We ran a learned potential, on a structure that the potential relaxed and DFT didn't on Ba3Sr2Sc4NbO13 (P4/mmm) and found that its V_MLIP (MLIP-relaxed geometry, not DFT-relaxed) is 14.39 A^3/atom, its ΔE_f with both energy and relaxation from an ML potential instead of DFT is -3.450 eV/atom and its machine-learned force field energy above the hull of competing phases (MLFF-optimised geometry, not optimised by DFT) is 67 meV per atom.

We ran a learned potential, on a structure that the potential relaxed and DFT didn't on NaHf2V2Ge2O (P4/nmm) and found that its V_MLIP (MLIP-relaxed geometry, not DFT-relaxed) is 16.21 A^3/atom, its ΔE_f with both energy and relaxation from an ML potential instead of DFT is -1.069 eV/atom and its machine-learned force field energy above the hull of competing phases (MLFF-optimised geometry, not optimised by DFT) is 130 meV per atom.

We ran a learned potential, on a structure that the potential relaxed and DFT didn't on the Ta-Ru compound Ta2Ru (P4/mmm) and found that its V_MLIP (MLIP-relaxed geometry, not DFT-relaxed) is 16.37 A^3/atom, its ΔE_f with both energy and relaxation from an ML potential instead of DFT is -0.305 eV/atom and its machine-learned force field energy above the hull of competing phases (MLFF-optimised geometry, not optimised by DFT) is 26 meV per atom.

We ran a learned potential, on a structure that the potential relaxed and DFT didn't on Zr6SeS2 (P63/mcm) and found that its V_MLIP (MLIP-relaxed geometry, not DFT-relaxed) is 20.42 A^3/atom, its ΔE_f with both energy and relaxation from an ML potential instead of DFT is -1.166 eV/atom and its machine-learned force field energy above the hull of competing phases (MLFF-optimised geometry, not optimised by DFT) is 39 meV per atom.

When Mg2Sc2Ti5O2N7 (I4/mmm) is calculated with a learned potential, on a structure that the potential relaxed and DFT didn't, the V_MLIP (MLIP-relaxed geometry, not DFT-relaxed) is 9.80 A^3/atom, the ΔE_f with both energy and relaxation from an ML potential instead of DFT is -2.123 eV/atom and the machine-learned force field energy above the hull of competing phases (MLFF-optimised geometry, not optimised by DFT) is 41 meV per atom.

We ran a learned potential, on a structure that the potential relaxed and DFT didn't on Bi12TeO20 (I23) and found that its V_MLIP (MLIP-relaxed geometry, not DFT-relaxed) is 16.10 A^3/atom, its ΔE_f with both energy and relaxation from an ML potential instead of DFT is -1.146 eV/atom and its machine-learned force field energy above the hull of competing phases (MLFF-optimised geometry, not optimised by DFT) is 47 meV per atom.

We ran a learned potential, on a structure that the potential relaxed and DFT didn't on Ir2Ga2Ge (iridium gallium germanide) (Pbcn) and found that its V_MLIP (MLIP-relaxed geometry, not DFT-relaxed) is 15.27 A^3/atom, its ΔE_f with both energy and relaxation from an ML potential instead of DFT is -0.465 eV/atom and its machine-learned force field energy above the hull of competing phases (MLFF-optimised geometry, not optimised by DFT) is 12 meV per atom.

When the Pd-Zn compound Pd2Zn3 (P4/mbm) is calculated with a learned potential, on a structure that the potential relaxed and DFT didn't, the V_MLIP (MLIP-relaxed geometry, not DFT-relaxed) is 15.03 A^3/atom, the ΔE_f with both energy and relaxation from an ML potential instead of DFT is -0.441 eV/atom and the machine-learned force field energy above the hull of competing phases (MLFF-optimised geometry, not optimised by DFT) is 120 meV per atom.

When the Sc-Hf-Pt compound Sc3Hf2Pt3 (P63/mcm) is calculated with a learned potential, on a structure that the potential relaxed and DFT didn't, the V_MLIP (MLIP-relaxed geometry, not DFT-relaxed) is 19.27 A^3/atom, the ΔE_f with both energy and relaxation from an ML potential instead of DFT is -0.964 eV/atom and the machine-learned force field energy above the hull of competing phases (MLFF-optimised geometry, not optimised by DFT) is 52 meV per atom.

When Sc2HfC2Bi2 (R-3m) is calculated with a learned potential, on a structure that the potential relaxed and DFT didn't, the V_MLIP (MLIP-relaxed geometry, not DFT-relaxed) is 19.29 A^3/atom, the ΔE_f with both energy and relaxation from an ML potential instead of DFT is -0.737 eV/atom and the machine-learned force field energy above the hull of competing phases (MLFF-optimised geometry, not optimised by DFT) is 33 meV per atom.

When Ca9In10Si12O48 (F222) is calculated with a learned potential, on a structure that the potential relaxed and DFT didn't, the V_MLIP (MLIP-relaxed geometry, not DFT-relaxed) is 11.56 A^3/atom, the ΔE_f with both energy and relaxation from an ML potential instead of DFT is -2.901 eV/atom and the machine-learned force field energy above the hull of competing phases (MLFF-optimised geometry, not optimised by DFT) is 38 meV per atom.

When Li2Al2Ta2O9 (lithium aluminum tantalum oxide) (P-3c1) is calculated with a learned potential, on a structure that the potential relaxed and DFT didn't, the V_MLIP (MLIP-relaxed geometry, not DFT-relaxed) is 10.45 A^3/atom, the ΔE_f with both energy and relaxation from an ML potential instead of DFT is -3.028 eV/atom and the machine-learned force field energy above the hull of competing phases (MLFF-optimised geometry, not optimised by DFT) is 120 meV per atom.

We ran a learned potential, on a structure that the potential relaxed and DFT didn't on V2OF8 (P1) and found that its V_MLIP (MLIP-relaxed geometry, not DFT-relaxed) is 12.45 A^3/atom, its ΔE_f with both energy and relaxation from an ML potential instead of DFT is -2.631 eV/atom and its machine-learned force field energy above the hull of competing phases (MLFF-optimised geometry, not optimised by DFT) is 13 meV per atom.

We ran a learned potential, on a structure that the potential relaxed and DFT didn't on Na6Zn3As4O16 (I-43d) and found that its V_MLIP (MLIP-relaxed geometry, not DFT-relaxed) is 15.02 A^3/atom, its ΔE_f with both energy and relaxation from an ML potential instead of DFT is -1.875 eV/atom and its machine-learned force field energy above the hull of competing phases (MLFF-optimised geometry, not optimised by DFT) is 11 meV per atom.

When SrZr2RuSb (strontium zirconium ruthenium antimonide) (P4/nmm) is calculated with a learned potential, on a structure that the potential relaxed and DFT didn't, the V_MLIP (MLIP-relaxed geometry, not DFT-relaxed) is 24.36 A^3/atom, the ΔE_f with both energy and relaxation from an ML potential instead of DFT is -0.734 eV/atom and the machine-learned force field energy above the hull of competing phases (MLFF-optimised geometry, not optimised by DFT) is 106 meV per atom.

We ran a learned potential, on a structure that the potential relaxed and DFT didn't on FePtSi (iron platinum silicide) (Pnma) and found that its V_MLIP (MLIP-relaxed geometry, not DFT-relaxed) is 13.28 A^3/atom, its ΔE_f with both energy and relaxation from an ML potential instead of DFT is -0.412 eV/atom and its machine-learned force field energy above the hull of competing phases (MLFF-optimised geometry, not optimised by DFT) is 61 meV per atom.

When WSi2N4 (P63/mmc) is calculated with a learned potential, on a structure that the potential relaxed and DFT didn't, the V_MLIP (MLIP-relaxed geometry, not DFT-relaxed) is 10.21 A^3/atom, the ΔE_f with both energy and relaxation from an ML potential instead of DFT is -1.021 eV/atom and the machine-learned force field energy above the hull of competing phases (MLFF-optimised geometry, not optimised by DFT) is -63 meV per atom.

When BaYZr3Ru2SnS (P4/nmm) is calculated with a learned potential, on a structure that the potential relaxed and DFT didn't, the V_MLIP (MLIP-relaxed geometry, not DFT-relaxed) is 23.53 A^3/atom, the ΔE_f with both energy and relaxation from an ML potential instead of DFT is -1.040 eV/atom and the machine-learned force field energy above the hull of competing phases (MLFF-optimised geometry, not optimised by DFT) is 64 meV per atom.

When Mg6HfO8 (magnesium hafnium oxide) (Cmcm) is calculated with a learned potential, on a structure that the potential relaxed and DFT didn't, the V_MLIP (MLIP-relaxed geometry, not DFT-relaxed) is 10.25 A^3/atom, the ΔE_f with both energy and relaxation from an ML potential instead of DFT is -3.186 eV/atom and the machine-learned force field energy above the hull of competing phases (MLFF-optimised geometry, not optimised by DFT) is 94 meV per atom.

We ran a learned potential, on a structure that the potential relaxed and DFT didn't on Sr2Hf6N9 (strontium hafnium nitride) (P-31m) and found that its V_MLIP (MLIP-relaxed geometry, not DFT-relaxed) is 13.83 A^3/atom, its ΔE_f with both energy and relaxation from an ML potential instead of DFT is -1.716 eV/atom and its machine-learned force field energy above the hull of competing phases (MLFF-optimised geometry, not optimised by DFT) is 4 meV per atom.

We ran a learned potential, on a structure that the potential relaxed and DFT didn't on the Pd-Cd-Bi compound Pd2CdBi (P4/mmm) and found that its V_MLIP (MLIP-relaxed geometry, not DFT-relaxed) is 18.36 A^3/atom, its ΔE_f with both energy and relaxation from an ML potential instead of DFT is -0.338 eV/atom and its machine-learned force field energy above the hull of competing phases (MLFF-optimised geometry, not optimised by DFT) is 68 meV per atom.

When Ga2Ti5O3 (gallium titanium oxide) (P3m1) is calculated with a learned potential, on a structure that the potential relaxed and DFT didn't, the V_MLIP (MLIP-relaxed geometry, not DFT-relaxed) is 13.12 A^3/atom, the ΔE_f with both energy and relaxation from an ML potential instead of DFT is -1.626 eV/atom and the machine-learned force field energy above the hull of competing phases (MLFF-optimised geometry, not optimised by DFT) is 248 meV per atom.

We ran a learned potential, on a structure that the potential relaxed and DFT didn't on LaAl3 (Cmcm) and found that its V_MLIP (MLIP-relaxed geometry, not DFT-relaxed) is 22.18 A^3/atom, its ΔE_f with both energy and relaxation from an ML potential instead of DFT is -0.477 eV/atom and its machine-learned force field energy above the hull of competing phases (MLFF-optimised geometry, not optimised by DFT) is 13 meV per atom. Measurements on LaAl3 (P63/mmc) find a formation enthalpy of -176 kJ/mol (powder, direct calorimetry).

We ran a learned potential, on a structure that the potential relaxed and DFT didn't on La2Sc2HfN5 (R-3m) and found that its V_MLIP (MLIP-relaxed geometry, not DFT-relaxed) is 13.71 A^3/atom, its ΔE_f with both energy and relaxation from an ML potential instead of DFT is -1.736 eV/atom and its machine-learned force field energy above the hull of competing phases (MLFF-optimised geometry, not optimised by DFT) is 113 meV per atom.

We ran a learned potential, on a structure that the potential relaxed and DFT didn't on NbFeGe (niobium iron germanide) (F-43m) and found that its V_MLIP (MLIP-relaxed geometry, not DFT-relaxed) is 15.71 A^3/atom, its ΔE_f with both energy and relaxation from an ML potential instead of DFT is -0.162 eV/atom and its machine-learned force field energy above the hull of competing phases (MLFF-optimised geometry, not optimised by DFT) is 198 meV per atom.

When ScTi7Mo6Pt2B16 (Pmmm) is calculated with a learned potential, on a structure that the potential relaxed and DFT didn't, the V_MLIP (MLIP-relaxed geometry, not DFT-relaxed) is 10.32 A^3/atom, the ΔE_f with both energy and relaxation from an ML potential instead of DFT is -0.834 eV/atom and the machine-learned force field energy above the hull of competing phases (MLFF-optimised geometry, not optimised by DFT) is 30 meV per atom.

We ran a learned potential, on a structure that the potential relaxed and DFT didn't on Ti4GaC3O2 (P-3m1) and found that its V_MLIP (MLIP-relaxed geometry, not DFT-relaxed) is 11.17 A^3/atom, its ΔE_f with both energy and relaxation from an ML potential instead of DFT is -1.436 eV/atom and its machine-learned force field energy above the hull of competing phases (MLFF-optimised geometry, not optimised by DFT) is 123 meV per atom.

We ran a learned potential, on a structure that the potential relaxed and DFT didn't on the Mo-Re-Zn compound Mo4Re5Zn6 (P-3c1) and found that its V_MLIP (MLIP-relaxed geometry, not DFT-relaxed) is 14.92 A^3/atom, its ΔE_f with both energy and relaxation from an ML potential instead of DFT is 0.156 eV/atom and its machine-learned force field energy above the hull of competing phases (MLFF-optimised geometry, not optimised by DFT) is 187 meV per atom.

When Ge (P-3m1) is calculated with a learned potential, on a structure that the potential relaxed and DFT didn't, the V_MLIP (MLIP-relaxed geometry, not DFT-relaxed) is 22.47 A^3/atom, the ΔE_f with both energy and relaxation from an ML potential instead of DFT is 0.130 eV/atom and the machine-learned force field energy above the hull of competing phases (MLFF-optimised geometry, not optimised by DFT) is 130 meV per atom. In experiments on Ge (Fd-3m), the volume is 22.63 Å³/atom (298 K, diffraction).

When V2CN (P-3m1) is calculated with a learned potential, on a structure that the potential relaxed and DFT didn't, the V_MLIP (MLIP-relaxed geometry, not DFT-relaxed) is 8.70 A^3/atom, the ΔE_f with both energy and relaxation from an ML potential instead of DFT is -0.691 eV/atom and the machine-learned force field energy above the hull of competing phases (MLFF-optimised geometry, not optimised by DFT) is 173 meV per atom.

When W2AlB4 (tungsten aluminum boride) (Immm) is calculated with a learned potential, on a structure that the potential relaxed and DFT didn't, the V_MLIP (MLIP-relaxed geometry, not DFT-relaxed) is 9.42 A^3/atom, the ΔE_f with both energy and relaxation from an ML potential instead of DFT is -0.158 eV/atom and the machine-learned force field energy above the hull of competing phases (MLFF-optimised geometry, not optimised by DFT) is 123 meV per atom.

We ran a learned potential, on a structure that the potential relaxed and DFT didn't on CsZr18Ga4Pb2Si12 (Immm) and found that its V_MLIP (MLIP-relaxed geometry, not DFT-relaxed) is 19.36 A^3/atom, its ΔE_f with both energy and relaxation from an ML potential instead of DFT is -0.804 eV/atom and its machine-learned force field energy above the hull of competing phases (MLFF-optimised geometry, not optimised by DFT) is 38 meV per atom.